Simulation summary

crystal & symmetry & system & theory & remark & result & experimental value \\
\hline
Ba$_{2}$ScZrO$_{6}$ & Fm-3m & - & PET-OMAD-S (machine-learned potential) & - & compression modulus 135 GPa & - \\
BeCdSi$_{2}$Bi$_{4}$ & I-4 & - & PET-OMat-S (machine-learned potential) & without LO-TO splitting & maximum zone-center phonon frequency (no LO-TO splitting) 395 cm^-1 & - \\
CaCuGe & P-6m2 & - & PET-OMat-S (machine-learned potential) & - & mean atomic volume 20.1 Å³ per atom & CaCuGe (Pna21): volume 19.46 Å³/atom (diffraction) \\
TaAgCo$_{4}$ & F-43m & - & optB86b-vdW & - & mean atomic volume 12.3 Å³ per atom & - \\
ordered Sc$_{0.8}$Al$_{0.2}$N & Immm & - & DFT-PBEsol & - & wavenumber of the lowest-lying optical phonon at the Brillouin zone centre (negative if imaginary) 100.1 cm^-1 & - \\
Cs$_{2}$Cd$_{2}$SPo$_{2}$ & C2/m & ε = +3% along [001], all other strain components zero & DFT-PBEsol & without LO-TO splitting & maximum zone-center phonon frequency (no LO-TO splitting) 307 cm^-1 & - \\
Sc$_{4}$S$_{3}$O$_{3}$ & C2 & - & BLYP & - & CBM effective mass 0.70 m₀ & - \\
LaYPtCu & Amm2 & - & r2SCAN+SOC & - & mean density of states in a window of roughly ±0.2 eV centred on E$_{F}$ 0.724 states/eV per atom; ⟨v$_{F}$⟩ 3.979 10⁵ m/s & - \\
HgPb$_{2}$Br$_{4}$ & C2/m & - & PET-OMAD-S (machine-learned potential) & - & formation enthalpy -0.81 eV/atom & - \\
AgCuF$_{6}$ & R-3 & - & DFT-r2SCAN & - & maximum spin magnetic moment on a single atom 1.069 μB & - \\
InGa$_{2}$AlSb$_{4}$ & Amm2 & - & DFT-PBEsol & - & mean atomic volume 30.2 Å³ per atom & - \\
TlIrTe$_{2}$ & P-3m1 & - & DFT-PBEsol & - & mean density of states in a window of roughly ±0.2 eV centred on E$_{F}$ 0.279 states/eV per atom; ⟨v$_{F}$⟩ 4.771 10⁵ m/s; shear modulus (VRH average) 23.61 GPa; VRH-averaged elastic modulus E 62.18 GPa; elastic stiffness coefficient c$_{11}$ 102.8 GPa; elastic stiffness coefficient c$_{12}$ 49.46 GPa & - \\
CsKAg$_{2}$Te$_{2}$ & P-3m1 & - & TM & - & formation enthalpy -0.61 eV/atom & - \\
LaYPd$_{4}$Al$_{2}$ & P-6m2 & - & PET-OMat-S (machine-learned potential) & - & formation enthalpy -0.92 eV/atom & - \\
FeSi-type RuSi & P2$_{1}$3 & - & HISS & - & mean atomic volume 12.7 Å³ per atom & - \\
RbZnGaBr$_{6}$ & P312 & - & vdW-DF3-opt2 & - & compression modulus 19 GPa & - \\
HfZrNbTe$_{6}$ & P3m1 & -0.8% (0001) biaxial strain & r2SCAN+rVV10 & - & mean density of states in a window of roughly ±0.2 eV centred on E$_{F}$ 0.428 states/eV per atom; energy difference ΔE with respect to the unstrained lattice 1.204 meV per atom; average in-plane stress (tensile positive) -0.763 GPa & - \\
Nb$_{2}$Pt & I4/mcm & constrained to the Nb$_{2}$Co lattice & DFT-r2SCAN & - & mean density of states in a window of roughly ±0.2 eV centred on E$_{F}$ 0.874 states/eV per atom; direction-averaged ω$_{p}$ 4.047 eV; unscreened plasma energy in the basal plane 3.974 eV; ħω_p,c 4.189 eV; mean ρ$_{0}$ × λ over crystal directions 10.42 10⁻¹⁶ Ω m²; product of resistivity and electron mean free path in the ab plane 10.68 10⁻¹⁶ Ω m² & - \\
Y$_{2}$S$_{2}$Te & Immm & - & DFT-HSE06 & - & max. Γ phonon freq. (computed cell) 317.9 cm^-1 & - \\
ordered Nb$_{0.5}$Ta$_{0.5}$Mo$_{2}$ & Cmmm & - & HISS & - & calculated band-gap energy 0.00 eV & - \\
CaCu$_{2}$ & Imma & - & DFT-r2SCAN & - & elastic-constant Debye temperature T$_{D}$ 297.0 K & - \\
TiPd$_{6}$In & P4/mmm & - & PET-OMat-S (machine-learned potential) & - & mean atomic volume 15.8 Å³ per atom & - \\
Ca$_{4}$TaNbP$_{6}$ & C2 & - & DFT-r2SCAN & - & average P-site bond length (first coordination sphere) 2.685 Å & - \\
ZrRhSi & Pnma & - & DFT-r2SCAN & - & calculated band-gap energy 0.00 eV & band gap 0 eV (Co2P type, a metal, no gap) \\
AgLaF$_{4}$ & P4/mmm & - & DFT (LDA) & without LO-TO splitting & maximum zone-center phonon frequency (no LO-TO splitting) 386 cm^-1 & - \\
NiAuTe & P4/nmm & - & r2SCAN+rVV10 & - & mean density of states in a window of roughly ±0.2 eV centred on E$_{F}$ 0.466 states/eV per atom & - \\
Ca$_{2}$IrPt$_{3}$ & R-3m & - & DFT-HSE06 & - & mean density of states in a window of roughly ±0.2 eV centred on E$_{F}$ 0.292 states/eV per atom; shear modulus (VRH average) 76.99 GPa; VRH-averaged elastic modulus E 198.1 GPa; elastic stiffness coefficient c$_{11}$ 260.2 GPa; elastic stiffness coefficient c$_{12}$ 104.9 GPa; elastic stiffness coefficient c$_{13}$ 92.39 GPa & - \\
Sr$_{2}$AgHg & Amm2 & - & DFT-HSE06 & - & mean atomic volume 33.7 Å³ per atom & - \\
HgGeS & P3m1 & +2.4% (0001) biaxial strain & DFT (LDA) & doubtful: it relaxed to a cell whose proportions differ from the given one's by over 8% & mean density of states in a window of roughly ±0.2 eV centred on E$_{F}$ 0.188 states/eV per atom; ⟨v$_{F}$⟩ 7.307 10⁵ m/s; energy difference ΔE with respect to the unstrained lattice 1.996 meV per atom; average in-plane stress (tensile positive) 0.095 GPa & - \\
PbZn$_{3}$SeTe$_{3}$ & Pmm2 & - & r2SCAN+rVV10 & - & harmonic average of the effective mass of holes over crystal directions 0.572 m₀ & - \\
CGe$_{8}$Si$_{3}$ & P3m1 & - & DFT-PBEsol & - & wavenumber of the lowest-lying optical phonon at the Brillouin zone centre (negative if imaginary) 37.31 cm^-1 & - \\
Ba4ClF7 & Pm & - & DFT-HSE06 & - & CBM effective mass 0.50 m₀ & - \\